Simulation summary

| Compound | Symmetry | Case | experiment | Theory | Result |
|---|---|---|---|---|---|
| (0001) Ta₂WCo₉ surface | #164 | 18.6 Å slab | - | DFT (PBEsol) | work function φ 5.09 eV |
| KTmS2 | R-3m | - | volume = 24.92 Å³/atom (293 K, diffraction) | PET-OMat-S (machine-learned potential) | average volume per atom 25.5 Å^3/atom |
| Zr₂Pd₉Ge | #123 | substitutional titanium on the zirconium site (TiZr), 1-in-4 replacement | - | r2SCAN meta-GGA | ΔE_sub 0.78 eV |
| CuGe2P3 | Imm2 | - | - | rev-vdW-DF2 | DOS near E_F (about ±0.2 eV) 0.077 states/eV per atom |